According to DFT-r2SCAN, tetragonal Fe₂Ir₂Mn₂AlGa (P4̄m2, No. 115) has a density of states within about 0.4 eV of the Fermi energy of 0.661 states/eV per atom, a degree of spin polarisation around EF of -49.90 %, a highest spin magnetic moment among all atomic sites of 3.646 Bohr magnetons, an orbital contribution to the magnetic moment of the most magnetic element of 0.049 Bohr magnetons and a ΔE_mix vs. F4̄3m FeIrMnGa and F4̄3m FeIrMnAl of -2.449 meV per atom.
According to DFT (LDA), a (001)-oriented surface of monoclinic Ca₂NbN₃ (C2/c, No. 15) (7.9 Å film) (remark: doubtful: it includes the strain energy of another functional's geometry) has a surface energy per unit area of 1.72 J/m^2.
In experiments on ScCuO2 (R-3m), the optical gap is 3.88 eV (3-layer polytype, powder, UV-vis absorption spectra). According to HISS, 3R-ScCuO₂ has a calculated largest gap near EF of 4.543 eV and a calculated E_gap (HOMO-LUMO) of 4.543 eV.
According to DFT-HSE06, Pd3CuGa2 (P4/mmm) (remark: doubtful) has a density of states within about 0.2 eV of the Fermi energy of 0.284 states/eV per atom.
According to DFT-HSE06, orthorhombic HfNb₂TiO₈ (Cmm2, No. 35) (remark: doubtful: it includes the strain energy of another functional's geometry) has a ΔEf of -2.97 eV per atom.
According to r2SCAN+D3(BJ)-ATM, tetragonal Sc₃AlAs₄S₁₆ (I4̄, No. 82) has a relative permittivity εr (electronic contribution, averaged over directions) of 5.450 and a long-wavelength index of refraction (isotropic average) of 2.334.
According to DFT-r2SCAN, a neutral Cu-on-Au antisite (11-fold site) in orthorhombic Au₄AgCu₂ (Pbam, No. 55) (28-atom cell) has a density of states within about 0.4 eV of the Fermi energy of 0.296 states/eV per atom.
At the DFT-r2SCAN level, tetragonal Ca₄Mg (I4/m, No. 87) shows a density of states within about 0.2 eV of the Fermi energy of 1.078 states/eV per atom.